First-principles data

[rVV10] chrysene (C₁₈H₁₂), at 2 GPa: calculated smallest direct gap = 2.226 eV; vs expt.: C18H12 (C2/c) at ambient pressure: optical gap 3.3 eV (20 K, transmission EELS)
[rVV10] NbS₃ (#63): volume = 19 Å³ per atom
[PET-OMAD-S (machine-learned potential)] NaCu₂LaSb₂ (#164): elastic constant C44 = 22.18 GPa, Poisson's ratio (Hill average) = 0.215, longitudinal speed of sound in a polycrystal = 3.430 km/s, transverse speed of sound in a polycrystal = 2.066 km/s, elastic Debye temperature = 238.8 K
[r²SCAN] Sr₂GeO₄ (#14): formation energy = -2.8 eV per atom
[LDA] MgCrF₅ (#15), spins parallel: magnetic moment = 0.4 μB per atom
[EAM (force field)] WPt₅ (#123), at 5 GPa: volume = 15 Å³ per atom
[HSE] ordered Cs₀.₅K₀.₅HCl₂ (#97), on the lattice of CsKH2Br4: mean distance to the nearest neighbour = 2.095 Å, mean distance from the Cl site to its first shell of neighbours = 1.559 Å
[PET-OMat-S (machine-learned potential)] LiIBr₂ (#166): formation energy = -0.9 eV per atom